Simulation summary

[PET-OMat-S (machine-learned potential)] InGa₂BAs₄ in P3m1: average volume per atom = 22.6 A^3/atom
[GGA-PBE] BaSr2MgGe2O8 in P-3m1, -1.5% biaxial strain in the (0001) plane: electron effective mass m* = 0.39 m0
[GGA-PBE] MgSiO3 in Ibam: E_f = -2.76 eV atom⁻¹; vs lab value: MgSiO3 (orthoenstatite, Pbca): formation enthalpy = -1546.3 kJ/mol (298 K, calorimetry)
[r²SCAN] CdZn₉ in Amm2, -0.75% biaxial strain in the (001) plane: lattice parameter along the a axis = 4.411 Å, b lattice parameter = 2.756 Å, c lattice constant = 24.54 Å, mass density = 7.801 g/cm³, mean nearest-neighbor separation = 2.705 Å, shortest bond length from Zn to its first coordination sphere = 2.695 Å
[GGA-PBE] PtNiGeSi in Pmn2₁, +2.25% biaxial strain in the (100) plane: Fermi-level density of states = 0.303 states/eV per atom
[HSE03] ScGe₂SbTe₅ in P3m1, +1.5% biaxial strain in the (0001) plane: computed energy gap = 0.55 eV
[HSE] Pb₂TiHfO₆ in I4mm: computed minimum direct band gap = 3.804 eV
[GGA-PBE] IrCuAl in F-43m: E_f = 0.02 eV atom⁻¹
[PBEsol+D3(BJ)] Al₂SeS in P6̄m2 (remark: doubtful): electron effective mass m* = 0.71 m0
[LDA] Mg2MoN2F in P-6m2: E_f = -1.33 eV atom⁻¹
[LDA] Al₂PAs in P3m1, +1% uniaxial strain along [0001]: lattice parameter along the a axis = 3.903 Å, c lattice constant = 19.35 Å, mass density = 3.120 g/cm³, mean nearest-neighbor separation = 2.388 Å, shortest bond length from P to its first coordination sphere = 2.365 Å, maximum first-shell bond length around phosphorus = 2.381 Å
[SevenNet-l3i5 (machine-learned potential)] SnSiO4 in P-421m: Voigt–Reuss–Hill shear modulus = 121.8 GPa, aggregate Young's modulus Y (VRH) = 306.2 GPa, elastic constant C11 = 271.3 GPa, elastic constant C12 = 138.3 GPa, elastic constant C13 = 159.2 GPa, elastic constant C33 = 523.7 GPa
[GGA-PBEsol] SnGeSeS₃ in P1, -0.5% uniaxial strain along [001]: maximum first-shell bond length around tin = 2.539 Å, average strain perpendicular to the loading direction = 0.193 %
[r²SCAN] Cs₄Fe₃HgF₁₂ in R3̄m: magnetization M = 0.64 μ_B/atom
[HSE06@PBE] wurtzite ZnSe: computed energy gap = 2.33 eV; vs lab value: band gap = 2.8 eV (wurtzite, 0 K, direct)
[GGA-PBE] ZrTi₂Nb₂N₅ in R3m: average volume per atom = 10.6 A^3/atom
[HSE06@PBE] beta-Ga₂O₃, +3% uniaxial strain along [010]: computed energy gap = 3.85 eV; vs lab value: unstrained Ga2O3 (C2/m): band gap = 4.9 eV (direct)
[LDA] ScAlN₂ in P3m1, +1.5% uniaxial strain along [0001], other dimensions held: computed energy gap = 3.00 eV
[GGA-PBEsol] ScGaN₂ in R3̄m: static εr = 46.1
[PET-OMAD-S (machine-learned potential)] Ca₂AsH in P4/mmm: elastic constant C44 = 21.87 GPa, ν_VRH = 0.223, polycrystalline longitudinal sound velocity = 5.440 km/s, S-wave velocity of the polycrystalline material = 3.249 km/s, elastic-constant Debye temperature TD = 386.9 K
[PBE+U] EuGa₂Se₄ in Cccm: average volume per atom = 27.6 A^3/atom; vs lab value: EuGa2Se4 (Fddd): volume = 26.18 Å³/atom (diffraction)
[GGA-PBEsol] L12 Au₃Ni: mass density = 17.52 g/cm³, mean nearest-neighbor separation = 2.792 Å, lattice parameter along the a axis = 3.949 Å, average distance from the Au site to its 12 nearest neighbors = 2.792 Å
[GGA-PBEsol] BaCrSb₂ in I4/mmm: average volume per atom = 28.5 A^3/atom
[GGA-PBE] Sr₂MgReS₆ in I4/m: mass density = 4.382 g/cm³, mean nearest-neighbor separation = 2.517 Å, lattice parameter along the a axis = 6.540 Å, c lattice constant = 10.25 Å, minimum distance from Re to any other atom = 2.359 Å
[LDA] Re₂SSe₃ in P3m1: density of states within about 0.2 eV of the Fermi energy = 0.720 states/eV per atom
[GGA-PBE] Hf₃ZrO₈ in Amm2, +1.5% biaxial strain in the (001) plane, other dimensions held: electron effective mass m* = 0.89 m0
[PBE+U] Mg₃Mn₃CoO₈ in C2/m: magnetization M = 0.27 μ_B/atom
[GGA-PBEsol] Mg₂CdZnS₄ in Pm, +0.75% biaxial strain in the (010) plane: directional harmonic mean hole mass ⟨1/mh*⟩⁻¹ = 0.446 m0, strain-induced change in total energy = 0.679 meV per atom, average in-plane stress (σxx + σyy)/2 (tensile > 0) = 0.769 GPa
[RPBE] Mn3SeO6 in R3 (remark: doubtful: it includes the strain energy of another functional's geometry): E_f = -1.09 eV atom⁻¹
[HSE] InVS2Se2 in P3m1: largest local magnetic moment (spin contribution) = 1.172 Bohr magnetons
[MS2] MoSi2-type Au₂Al: density of states within about 0.2 eV of the Fermi energy = 0.238 states/eV per atom, average electron speed at the Fermi level = 11.57 10⁵ m/s
[GGA-PBE] WS3 in P6/mmm: elastic constant C33 = 204.1 GPa, elastic constant C44 = 20.17 GPa